Experiment gives AuMg (Pm-3m) a volume of 17.31 Å³/atom (diffraction). Within PBEsol, B2 AuMg is found to have an atomic volume of 17.3 Å3/atom. K2Cd2OSe2 (C2/m, monoclinic) (biaxially strained by -3% in the (010) plane) was studied in r2SCAN, where its atomic volume equals 24.3 Å3/atom. PbRu2O6 (P-31m, trigonal) was studied in r2SCAN, where its atomic volume equals 13.3 Å3/atom. In4BAs4Sb (R3m, rhombohedral) was studied in LDA, where its atomic volume equals 26.0 Å3/atom. KLi2AsBr6 (R-3, rhombohedral) was studied in r²SCAN+SOC, where its atomic volume equals 31.0 Å3/atom. In the lab, unstrained ScCuO2 (P63/mmc) shows a volume of 12.79 Å³/atom (300 K, diffraction). 2H-ScCuO2 (P63/mmc, hexagonal) (-1% strain applied along the [1-100] axis) was studied in r2SCAN, where its atomic volume equals 12.6 Å3/atom. Within r2SCAN, Fr2CuCl5 (P4/mmm) is found to have an atomic volume of 34.6 Å3/atom. Li2SrPbSb2 (P-3m1, trigonal) was studied in PBEsol+D3(BJ), where its atomic volume equals 24.3 Å3/atom. Experimentally, Ni3Sn (Pm-3m) has a volume of 13.03 Å³/atom (diffraction). L12 Ni3Sn (Pm-3m, cubic) was studied in HSE06, where its atomic volume equals 12.5 Å3/atom. Experiment gives BaNbO3 (Pm-3m) a volume of 13.18 Å³/atom (diffraction). cubic perovskite BaNbO3 (Pm-3m) was studied in r2SCAN, where its atomic volume equals 13.8 Å3/atom. Within r2SCAN, Na4AuBr2Cl (P2/m) is found to have an atomic volume of 25.4 Å3/atom. Within LDA, Hf2S3Se (Pm, monoclinic) (biaxially strained by -2.25% in the (100) plane) is found to have an atomic volume of 20.5 Å3/atom. SnB (R3m, rhombohedral) was studied in MS-PBEl, where its atomic volume equals 16.3 Å3/atom. Mo3AlCN (P-3m1, trigonal) was studied in r²SCAN+SOC, where its atomic volume equals 12.1 Å3/atom. Hf4AgC2S (P-6m2, hexagonal) was studied in HSE06, where its atomic volume equals 15.9 Å3/atom. Within r²SCAN+SOC, FrSr2F5 (I4/mmm, tetragonal) is found to have an atomic volume of 20.3 Å3/atom. Cd3BeS2Se2 (R3m, rhombohedral) was studied in PBEsol, where its atomic volume equals 23.5 Å3/atom. Ti2AlN MAX phase was studied in HSE12s, where its atomic volume equals 12.8 Å3/atom. Within PBEsol+D3(BJ), CsSrCO3F (P-6m2, hexagonal) (biaxially strained by +0.75% in the (11-20) plane) is found to have an atomic volume of 16.9 Å3/atom. Within r²SCAN+rVV10, TiNbGeC (P-3m1, trigonal) is found to have an atomic volume of 13.8 Å3/atom. Within HSE06, CdSiP2 (Pna21, orthorhombic) is found to have an atomic volume of 21.3 Å3/atom. Within PBEsol, CoGaSn (F-43m) is found to have an atomic volume of 16.7 Å3/atom. Au2SbAsS4 (P1) (-2% biaxial strain in the (010) plane) was studied in PBEsol, where its atomic volume equals 23.7 Å3/atom. Within optB86b-vdW, L12 CrPd3 (Pm-3m, cubic) is found to have an atomic volume of 14.5 Å3/atom. BaMg2O3 (Immm) was studied in HSE06, where its atomic volume equals 13.1 Å3/atom. MoRu7 (P-6m2, hexagonal) was studied in BEEF-vdW, where its atomic volume equals 14.1 Å3/atom. Within r²SCAN+rVV10, AlSCl (R3m, rhombohedral) is found to have an atomic volume of 22.9 Å3/atom. Within HSE06, LiYS2 (I41/amd, tetragonal) is found to have an atomic volume of 20.5 Å3/atom. Experiment gives SbNS2Cl6 (Immm) at ambient pressure a volume of 26.22 Å³/atom (diffraction). Within rVV10, SbNS2Cl6 (Immm, orthorhombic) (pressurized to 2 GPa) is found to have an atomic volume of 23.3 Å3/atom. Bi4Sb2S3 (P-3m1, trigonal) (biaxially strained by +0.75% in the (0001) plane) was studied in PET-OMat-S+D3(BJ) (machine-learned potential), where its atomic volume equals 28.0 Å3/atom. LaNb2Ru3 (P4/mmm, tetragonal) was studied in r²SCAN+SOC, where its atomic volume equals 18.0 Å3/atom. ZrAgSn (F-43m, cubic) was studied in rev-vdW-DF2, where its atomic volume equals 22.7 Å3/atom.